DFT results

According to PET-OMAD-S (machine-learned potential), BaPbO3 (Imma) has a V/N of 15.8 Å³/atom. As measured, it has a volume of 15.44 Å³/atom (diffraction).